formula	space group	system	theory	remark	volume [Å³/atom]	lab value
PdAu	Fd-3m	2 + 2 superlattice	LDA	-	15.5	-
triclinic Sn₃Pb₃SeSTe₄	P1	2 + 2 superlattice	r²SCAN	-	32.1	-
orthorhombic Al₄N₂PAs	Amm2	-	MS1	-	15.3	-
trigonal Hf₄AgHgN₂	P-3m1	2 + 2 superlattice	PET-OMAD-S (machine-learned potential)	-	15.8	-
tetragonal indium orthovanadate (InVO₄)	I4₁/a	-	GGA-PBEsol	-	10.9	InVO4 (Cmcm): volume = 13.53 Å³/atom (diffraction)
orthorhombic carborundum (SiC)	Cmmm	-	PET-MAD-S 1.6 (machine-learned potential)	-	14.5	SiC (R3m): volume = 10.36 Å³/atom (diffraction)
MnFeIr4Co2	Pmmm	2 + 2 superlattice	r2SCAN+rVV10	not the ground state; doubtful	12.9	-
hexagonal NbMoN₂	P6₃/mmc	-	TM	-	10.4	-
trigonal Cs₂MoBr₆	P-3m1	-	r²SCAN	-	35.0	-
orthorhombic ZrTiTa₂Co₂	Cmmm	1 + 1 superlattice	GGA-PBEsol	-	15.3	-
orthorhombic BaSrCaSnO	Pmmm	3 + 3 superlattice	GGA-PBEsol	-	26.8	-
tetragonal CdTiAl₂	P4/mmm	-	mBEEF	-	16.6	-
monoclinic Ni₄CuAgPb₂	P2₁/m	2 + 2 superlattice	GGA-PBEsol	-	14.3	-
orthorhombic Au₃InBiSb	Cmme	2 + 2 superlattice	r²SCAN	-	23.9	-
tetragonal NiIn₂	I4/mcm	-	SevenNet-0 (machine-learned potential)	-	19.5	-
rock-salt cadmium monoxide	-	-	LDA	-	12.6	volume = 12.94 Å³/atom (diffraction)